hexagonal NaZnAs in P6$_3$/mmc; r2SCAN+rVV10; ΔH$_f$: -0.52 eV per atom
monoclinic Ag$_4$Sn$_3$Se$_5$ in C2; GGA-PBE; net magnetization: 0.00 μB/atom
trigonal AlB$_3$O$_6$ in P$\bar{3}$1m; r2SCAN+rVV10; mass density: 3.44 g/cm³; energy relative to competing phases: 203 meV atom⁻¹; atomization energy per atom: 6.57 eV per atom
rhombohedral LiLuSe$_2$ in R$\bar{3}$m; GGA-PBE; net magnetization: 0.00 μB/atom
tetragonal RbLaTe$_4$ in P4/nbm, start: r²SCAN; GW (G0W0@r2SCAN); calculated band gap E$_g$: 1.28 eV
tetragonal I in P4$_1$2$_1$2; GGA-PBE; volume: 48.1 A^3/atom; vs expt.: I (Cmce): volume 42.63 Å³/atom (diffraction)
BaMg2(AsO4)2 in R-3; r²SCAN; volume: 13.0 A^3/atom
tetragonal U$_2$Pt$_2$Sn in P4$_2$/mnm, non-spin-polarized; r²SCAN; volume: 20.7 A^3/atom